PBE run on chalcopyrite AgGaS2 (space group I-42d), +1% biaxial strain in the (001) plane (remark: without LO-TO splitting) finished: highest optical phonon frequency at Γ = 343 cm⁻¹; vs measured: unstrained AgGaS2 (I-42d): highest zone-centre phonon 368.3 cm⁻¹ (E(TO) mode)
rev-vdW-DF2 run on monoclinic HfSnSe₂Te₂ (space group Pm), -1.2% (100) biaxial strain finished: V/N = 29 Å³ per atom
PBE run on InGaZnO4 (space group R3m), +2% biaxial strain in the (0001) plane, other dimensions held finished: ΔE vs. the undeformed cell = 9.531 meV atom⁻¹, average in-plane stress (tensile positive) = 6.307 GPa
LDA run on cubic V₃Co (space group Pm3̄n), constrained to the V₃Rh lattice (remark: doubtful) finished: D(E) averaged from about 0.2 eV below to about 0.2 eV above EF = 0.889 states/eV per atom
PBEsol+SOC run on orthorhombic Sc₃GaN₄ (space group Cmmm), constrained to the Sc₃InN₄ lattice finished: calculated energy band gap = 0.5 eV
PBE run on cubic BAs (space group F4̄3m) finished: V/N = 14 Å³ per atom; vs measured: volume 13.63 Å³/atom (diffraction)
WC run on monoclinic KNbO₃ (space group C2/m) finished: V/N = 16 Å³ per atom; vs measured: KNbO3 (P4mm): volume 12.98 Å³/atom (diffraction)
PBEsol+D3(BJ) run on BeHg2Mg2Te5 (space group R3m) finished: enthalpy of formation = -0.3 eV atom⁻¹
PBE run on ZrTiO4 (space group C2/m), -1.5% biaxial strain in the (001) plane (remark: doubtful) finished: harmonic average of the effective mass of holes over crystal directions = 2.181 m0
PBE run on CaHfFe4 (space group F-43m) finished: D(E) averaged from about 0.2 eV below to about 0.2 eV above EF = 0.791 states/eV per atom, spin polarization near the Fermi level = 22.27 %, largest local magnetic moment (spin contribution) = 1.684 Bohr magnetons
PBE run on monoclinic GeCTe₄ (space group Cc) finished: calculated energy band gap = 0.3 eV
PBEsol run on trigonal MgCuZn₂O₄ (space group P3m1) finished: V/N = 12 Å³ per atom
rev-vdW-DF2 run on ScGe2SbTe5 (space group P3m1), +0.5% biaxial strain in the (0001) plane finished: V/N = 29 Å³ per atom
PBE run on orthorhombic Pb₂ZrSnO₆ (space group Pmm2), +0.75% uniaxial deformation along [100] finished: me* = 0.36 m0
PET-MAD-S 1.6+D3(BJ) (machine-learned potential) run on trigonal Si₆GeC₅ (space group P31m), +1.5% uniaxial deformation along [112̄0] finished: ΔE vs. the undeformed cell = 3.007 meV atom⁻¹, tension-positive uniaxial stress = 5.486 GPa
PBE run on InAuO (space group Cmme), at 12 GPa finished: D(E) averaged from about 0.2 eV below to about 0.2 eV above EF = 0.133 states/eV per atom